ordered Mg$_{0.25}$Hg$_{0.75}$Se$_{0.5}$Te$_{0.5}$ (Cmm2, No. 35) was studied in DFT (PBEsol) (remark: without LO-TO splitting), where its top optical phonon equals 281 cm-1. Nb2W3Mo4 (P-3m1) was studied in HISS, where its computed band gap equals 0.00 eV. Within HSE06+D3, C$_{6}$H$_{4}$BrNO (P2$_{1}$, No. 4) (at 2 gigapascals) is found to have a computed smallest direct gap of 2.573 eV. Within r²SCAN+D3(BJ), ZnS$_{2}$C$_{2}$Se$_{6}$F$_{6}$ (R-3, No. 148) (at 2 gigapascals) is found to have a volume of 17.7 Å³/atom. SnGe$_{2}$O$_{6}$ (P-31m, No. 162) was studied in DFT (PBEsol), where its energy of formation equals -1.76 eV/atom. Within MACE-MPA-0 (machine-learned potential), W$_{2}$Ir$_{4}$CuNi (P4/nmm, No. 129) is found to have an energy of formation of -0.20 eV/atom. Within HISS+SOC, PdAl$_{2}$ (Fm-3m, No. 225) (at 16 gigapascals) is found to have a volume of 15.4 Å³/atom. Within DFT (r2SCAN), tetragonal InTe (I4/mcm) (+0.8% uniaxial strain along [001]) is found to have a median energy of the optical transitions of 3.233 eV, an energy relative to the unstrained cell of 0.325 meV/atom and a uniaxial stress, positive in tension of 0.385 GPa. Within vdW-DF-cx, CoPtPd$_{2}$Si$_{5}$ (P3m1, No. 156) is found to have a density of states within about 0.2 eV of the Fermi level of 0.377 states/eV per atom. Within DFT (r2SCAN), C$_{16}$H$_{4}$F$_{6}$As$_{2}$S$_{2}$ (P-1, No. 2) is found to have a computed band gap of 1.34 eV. LiCu$_{2}$TaSeS$_{3}$ (Ima2, No. 46) was studied in MACE-MPA-0 (machine-learned potential), where its volume equals 24.3 Å³/atom. CuPdAu$_{7}$ (P-31m, No. 162) was studied in DFT-LDA (remark: doubtful: it includes the strain energy of another functional's geometry), where its energy of formation equals 0.00 eV/atom. Within r²SCAN+SOC, CaCrF$_{6}$ (R-3, No. 148) is found to have a net moment of 0.25 μB/atom. Ni$_{3}$Pt$_{4}$Cu (P4/mmm, No. 123) was studied in DFT (r2SCAN), where its density of states within about 0.2 eV of the Fermi level equals 0.865 states/eV per atom, its spin polarisation near the Fermi level equals -58.18 % and its largest spin moment on one atom equals 1.014 μB. FeIr$_{2}$Al$_{4}$ (P4/mmm, No. 123) was studied in MACE-MPA-0 (machine-learned potential), where its energy of formation equals -0.67 eV/atom. Within HSE06+D3, tetragonal BiOBr (biaxially strained by -1.5% in the (001) plane) is found to have a computed smallest direct gap of 3.758 eV, a median energy of the optical transitions of 6.907 eV, an energy relative to the unstrained cell of 4.874 meV/atom and a mean in-plane stress, positive in tension of -2.389 GPa. When unstrained BiOBr (P4/nmm) is measured, the smallest direct gap is 3.0 eV (293 K, optical absorption). Within hybrid DFT (HSE06), Mg$_{3}$NbAu$_{4}$ (P4/mmm, No. 123) (ε$_{biax}$ = +2% in the (001) plane, all other strains zero) is found to have a density of states within about 0.2 eV of the Fermi level of 0.379 states/eV per atom, an energy relative to the unstrained cell of 9.231 meV/atom and a mean in-plane stress, positive in tension of 4.071 GPa. Within DFT-LDA, SnPt$_{3}$S$_{8}$ (C2/m, No. 12) (biaxially strained by +1.2% in the (100) plane) is found to have a computed smallest direct gap of 0.869 eV. Within DFT (r2SCAN), WMnFeGa (P4222) (at 10 GPa) is found to have a volume of 12.1 Å³/atom. Ga2B3NP4 (R3m) was studied in DFT (r2SCAN), where its volume equals 13.8 Å³/atom. α-Na$_{2}$UO$_{4}$ (+4.5% [100]/[010] shear strain) was studied in DFT (PBEsol), where its computed band gap equals 1.87 eV. KAgO$_{2}$ (Pmmm, No. 47) was studied in DFT (r2SCAN), where its mean electron mass equals 0.77 m_e. Within DFT-LDA, Zr$_{2}$TiS$_{6}$ (P-31m, No. 162) is found to have a volume of 19.8 Å³/atom. TiNiZn$_{4}$Cd$_{2}$ (P4/mmm, No. 123) was studied in DFT-LDA, where its density of states within about 0.2 eV of the Fermi level equals 0.408 states/eV per atom. ordered Sr$_{0.25}$Ca$_{1.75}$Ni (P1, No. 1) (ε$_{biax}$ = +4.5% in the (100) plane, all other strains zero) was studied in hybrid DFT (HSE06), where its density of states within about 0.4 eV of the Fermi level equals 0.596 states/eV per atom, its energy relative to the unstrained cell equals 18.42 meV/atom and its mean in-plane stress, positive in tension equals 1.898 GPa. Mg$_{3}$BeN$_{2}$O (P4/mmm, No. 123) was studied in DFT (PBEsol), where its bulk modulus equals 131 GPa. Within PET-OMAD-S (machine-learned potential), NbRu$_{3}$ (P6$_{3}$/mmc, No. 194) is found to have an energy of formation of -0.13 eV/atom. Rb$_{2}$Hg$_{3}$Pb$_{2}$S$_{8}$ (P-1, No. 2) was studied in DFT (PBEsol), where its bulk modulus equals 19 GPa. Au$_{5}$LaS$_{4}$ (P-1, No. 2) was studied in DFT (r2SCAN), where its mean electron mass equals 0.37 m_e. Within PBEsol+DMFT, BaSr$_{2}$RuSb$_{2}$O$_{6}$ (P3m1, No. 156) (biaxially strained by +3% in the (0001) plane) is found to have a computed band gap of 0.00 eV. Within SevenNet-l3i5 (machine-learned potential), ordered Hf$_{3}$Zr$_{0.5}$Ti$_{0.5}$As (P4/mmm, No. 123) (remark: doubtful: the cell is unstable against strain in DFT) is found to have an elastic constant C11 of 134.8 GPa, an elastic constant C12 of 35.24 GPa, an elastic constant C13 of 63.22 GPa, an elastic constant C33 of 107.9 GPa and an elastic constant C44 of -140.1 GPa. Within hybrid DFT (HSE06), 2H-ScCuO2 (P63/mmc) (+1.2% shear strain between [1-100] and [11-20]) is found to have a computed smallest direct gap of 3.799 eV, an energy relative to the unstrained cell of 0.454 meV/atom and a shear stress of 0.938 GPa. In the lab, unstrained ScCuO2 (3-layer polytype, R-3m) shows an optical gap of 3.88 eV (powder, UV-vis absorption spectra).